Computed values

formula & symmetry & case & functional & remark & highest-frequency Γ mode without LO–TO splitting [cm⁻¹] & lab value \\
\hline
SnHgAu2SeTe3 & Cm & - & r²SCAN & doubtful: this method may have relaxed the cell to another structure than the given one; without LO-TO splitting & 207 & - \\
Cd3SSe2 & P3m1 & - & r²SCAN & without LO-TO splitting & 288 & - \\
ordered SnSe1.5S0.5 & Fmm2 & constrained to the Pb2Se3S lattice & PET-OMAD-S (machine-learned potential) & without LO-TO splitting & 331 & - \\
Ba5Ta4O15 & P-3m1 & +3% biaxial strain in the (0001) plane, other dimensions held & PBEsol & without LO-TO splitting & 816 & - \\
gallium antimonide-I & - & under 4.5 GPa pressure & PBEsol & without LO-TO splitting & 243 & GaSb (zinc blende, F-43m) at ambient pressure: highest zone-centre phonon 225.6 cm⁻¹ (Raman scattering) \\
ordered Cs0.5Li0.5I & P4/nmm & - & PET-MAD-S 1.6 (machine-learned potential) & without LO-TO splitting & 314 & - \\
GaInAg2Ti2 & P-6m2 & - & PET-OMAD-S (machine-learned potential) & without LO-TO splitting & 221 & - \\
lanthanum scandate (LaScO3) & R3c & - & r²SCAN & without LO-TO splitting & 689 & - \\
Fe2SrO6 & P-31m & constrained to the SrRu2O6 lattice & SevenNet-l3i5 (machine-learned potential) & without LO-TO splitting & 528 & - \\
Pt2RhGe2 & P-3m1 & - & HSE06 & without LO-TO splitting & 235 & - \\
In3NaP2Te2 & P-4m2 & constrained to the AgIn3P2Te2 lattice & GAM & without LO-TO splitting & 295 & - \\
hexagonal molybdenum disilicide & - & strained +5.4% in shear between [1-100] and [0001] & LDA & without LO-TO splitting & 426 & unstrained MoSi2 (I4/mmm): highest zone-centre phonon 440 cm⁻¹ (Raman scattering) \\
ordered InP0.25Sb0.75 & R3m & - & HSE06 & without LO-TO splitting & 304 & - \\
Zn5Sr & P6/mmm & - & HSE06 & without LO-TO splitting & 205 & - \\
ordered In0.375Ga0.625Sb & R3m & - & PET-OMAD-S (machine-learned potential) & without LO-TO splitting & 210 & - \\
RuNbSi & P-6m2 & - & HSE06 & without LO-TO splitting & 368 & - \\
SnCoIn2 & P63/mmc & - & r²SCAN & doubtful; without LO-TO splitting & 158 & - \\
P2O2Te & I4/mmm & - & PBEsol & without LO-TO splitting & 427 & - \\
Pb5S2Se2Te & R3m & -2% uniaxial deformation along [0001] & MACE-MPA-0 (machine-learned potential) & without LO-TO splitting & 229 & - \\
Hg7SeTe6 & R3m & - & PBEsol & without LO-TO splitting & 157 & - \\
CoRuTa & P63/mmc & +3% uniaxial deformation along [0001] & HSE06 & without LO-TO splitting & 272 & - \\
TiCd2 & P4/nmm & - & PBEsol & without LO-TO splitting & 259 & - \\
Sc2Ba2O5 & C2/m & constrained to the Ba2In2O5 lattice & PBEsol & without LO-TO splitting & 585 & - \\
Cu5TiSb & P4/mmm & - & PET-OMat-S (machine-learned potential) & without LO-TO splitting & 243 & - \\